At the PBEsol level, Nb2CN (space group R-3m) ((10-10)-plane biaxial strain: -1%) shows a volume per atom of 10.7 Å³ per atom.

According to r2SCAN, Ge4S3Se (space group C2/m) has a volume per atom of 20.2 Å³ per atom.

According to PBEsol, Ir2GeSi (space group P4/mmm) has a volume per atom of 13.9 Å³ per atom.

According to PBEsol, Ti2NbCo8Cu (space group Pmm2) ((001)-plane biaxial strain: -2%) has a volume per atom of 11.3 Å³ per atom.

At the SevenNet-0+D3(BJ) (machine-learned potential) level, Al2InGaS6 (space group R3) shows a volume per atom of 18.3 Å³ per atom.

At the PBE level, Co4HfTaSi4 (space group Cmmm) shows a volume per atom of 13.0 Å³ per atom.

According to r2SCAN, Y3InN4 (space group R-3m) (-2.4% [0001] uniaxial strain) has a volume per atom of 13.9 Å³ per atom.

According to r2SCAN, WTiSi2 (space group Pmm2) (-1% biaxial strain in the (001) plane) has a volume per atom of 14.4 Å³ per atom.

According to PBE+D3(BJ), Cs2TlBiBr6 (space group P4/mmm) (ordered P4/mmm structure with 33% unlike-atom pairs) has a volume per atom of 42.1 Å³ per atom.

At the PBE level, SiGe3 (space group P3m1) shows a volume per atom of 22.9 Å³ per atom.

According to CHGNet 0.3.0 (machine-learned potential), BiLaO3 (space group R3c) has a volume per atom of 17.4 Å³ per atom.

At the PET-OMAD-S (machine-learned potential) level, HgZnO2 (space group R3m) shows a volume per atom of 14.1 Å³ per atom.

According to MACE-MPA-0 (machine-learned potential), Co3FeSi4 (space group R3) has a volume per atom of 10.7 Å³ per atom.

At the EAM (force field) level, FeCo3Ni (space group Cm) ((001)-plane biaxial strain: -1.5%) shows a volume per atom of 11.0 Å³ per atom.

According to PBEsol, TiO2 (space group P3221) (+0.8% uniaxial strain along [1-100]) has a volume per atom of 19.7 Å³ per atom. Experimentally, unstrained TiO2 (P42/mnm) has a volume of 10.39 Å³/atom (300 K, diffraction).

According to PBE, Y2Fe12P7 (space group P-3) has a volume per atom of 12.1 Å³ per atom.

According to PBEsol, Na2PtO2 (space group Immm) has a volume per atom of 13.6 Å³ per atom. Experimentally, Na2PtO2 (Immm) has a volume of 13.71 Å³/atom (diffraction).

According to PET-OMat-S (machine-learned potential), AgHgAsS3 (space group Cc) has a volume per atom of 23.6 Å³ per atom. In the lab, AgHgAsS3 (Cc) shows a volume of 21.86 Å³/atom (diffraction).

At the EAM (force field) level, W3Co2Ni (space group P-3m1) shows a volume per atom of 14.2 Å³ per atom.

According to PBEsol, Al2AsSb (space group P3m1) (remark: doubtful) has a volume per atom of 26.0 Å³ per atom.

At the LDA level, Mg3SeTe2 (space group Imm2) (-1.5% [100] uniaxial strain) shows a volume per atom of 30.3 Å³ per atom.

At the PBE level, In2BAs3 (space group P3m1) (+3% biaxial strain in the (0001) plane) shows a volume per atom of 25.4 Å³ per atom.

At the rVV10 level, WSnS4 (space group P3m1) shows a volume per atom of 21.2 Å³ per atom.

At the PET-OMAD-S (machine-learned potential) level, Hg2Zn2Se3Te (space group Pm) shows a volume per atom of 26.8 Å³ per atom.

At the LDA level, B2 TiRh shows a volume per atom of 14.2 Å³ per atom. When TiRh (P4/mmm) is measured, the volume is 14.95 Å³/atom (diffraction).

According to MACE-MPA-0 (machine-learned potential), Sr2HfTiO6 (space group P4/mmm) (at 10 GPa) has a volume per atom of 12.6 Å³ per atom.

At the CHGNet 0.3.0+D3(BJ) (machine-learned potential) level, HfGeTi2O8 (space group P2) ((001)-plane biaxial strain: -1.2%) shows a volume per atom of 11.9 Å³ per atom.

According to PET-OMat-S (machine-learned potential), Mg2NiCd2Zn (space group F222) (-1% uniaxial strain along [100]) has a volume per atom of 18.3 Å³ per atom.

At the MACE-MPA-0 (machine-learned potential) level, BeGeAs2 (space group R3m) shows a volume per atom of 20.3 Å³ per atom.

At the PET-MAD-S 1.6 (machine-learned potential) level, CsKTeCl6 (space group F-43m) (-2% [110] uniaxial strain) shows a volume per atom of 30.6 Å³ per atom.

According to rigid-ion Morse (force field), Ti2GeO6 (space group C2) (remark: doubtful) has a volume per atom of 18.5 Å³ per atom.

At the MACE-MPA-0 (machine-learned potential) level, Sr2TiSnO6 (space group P4/mmm) shows a volume per atom of 13.0 Å³ per atom.